Q: What does DFT-LDA give for P substituting for Se (site 1 of 2) in Tl2Hg3Se4 (C2/c) (1 in 16)?
A: The calculated largest gap near EF is 1.047 eV and the calculated energy of the lowest unoccupied state relative to the highest occupied state is 0.000 eV.
Experiment gives undoped Tl2Hg3Se4 (C2/c) an optical gap of 1.57 eV (at an unstated temperature).

Q: What does r²SCAN give for the (110) surface of Au2Al (Cmc21) (9.6 Å film)?
A: The D(E) averaged from about 0.2 eV below to about 0.2 eV above EF is 0.257 states/eV per atom.

Q: What does HSE give for the (100) surface of SrPtAuSn2 (P4/nmm) (9.4 Å film) (remark: doubtful)?
A: The D(E) averaged from about 0.2 eV below to about 0.2 eV above EF is 0.440 states/eV per atom.

Task: estimate the r²SCAN result for the (1 1 0) face of Rh2NbCa (P4/mmm, tetragonal) (4.4 Å thick).
Answer: D(E) averaged from about 0.2 eV below to about 0.2 eV above EF 0.782 states/eV per atom

Q: What does DFT-LDA give for the (11-20) face of Sn2NiAuPd (P3m1, trigonal) (8.7 Å thick)?
A: The work function Φ is 4.7 eV.

Q: What does HSE give for the (101) surface of CrSi (P4/nmm) (10.3 Å film)?
A: The D(E) averaged from about 0.2 eV below to about 0.2 eV above EF is 0.261 states/eV per atom.

Q: What does r²SCAN give for Mo2Ta6Hf (C2/m, monoclinic)?
A: The unit-cell edge length a is 10.46 Å, the length of lattice vector b is 3.249 Å, the lattice parameter c is 9.984 Å, the crystallographic density Dx is 15.06 g/cc, the mean NN distance is 2.759 Å and the ∠(a, c) of the conventional cell is 108.8 deg.

Q: What does HSE12s give for a film with its surfaces parallel to the (001) planes of CeTeCl (~8 Å thick, outermost Te replaced by Se)?
A: The net spin moment is 0.3 μ_B/atom.

Task: estimate the GGA-PBEsol result for PdZrHfMg (P4mm, tetragonal).
Answer: wavenumber of the lowest-lying optical phonon at the Brillouin zone centre (negative if imaginary) 119.9 1/cm

Q: What does r²SCAN give for CaSr3Ba2 (Amm2, orthorhombic)?
A: The mean atomic volume is 57 Å³ per atom.

Q: What does r²SCAN+D3(BJ) give for epsilon1-Cu3Ge (Pmmn, orthorhombic)?
A: The D(E) averaged from about 0.2 eV below to about 0.2 eV above EF is 0.266 states/eV per atom.

Q: What does rev-vdW-DF2 give for the neutral C_Si defect in TaSiC2 (P-4m2, tetragonal) (supercell of 32 atoms)?
A: The D(E) averaged from about 0.4 eV below to about 0.4 eV above EF is 0.274 states/eV per atom.

Task: estimate the r²SCAN result for the Pd_Mg defect in geikielite (TiMgO3) (R-3, rhombohedral) (substitution level 1/8).
Answer: ΔE_sub 6.1 eV

Task: estimate the DFT-LDA result for the P_S defect (site 1 of 2) in KS (P-62m, hexagonal) (substitution level 1/18).
Answer: M_tot per cell 1 Bohr magnetons and highest spin magnetic moment among all atomic sites 0.673 Bohr magnetons

Task: estimate the r²SCAN result for the Ta_Hf defect in GaPtHf (P-62c, hexagonal) (substitution level 1/12).
Answer: ΔE_sub 1.4 eV

Task: estimate the optPBE-vdW result for the neutral Y_Mg defect in Cu4Sc2YMg (R-3m, rhombohedral) (supercell of 32 atoms).
Answer: D(E) averaged from about 0.4 eV below to about 0.4 eV above EF 0.714 states/eV per atom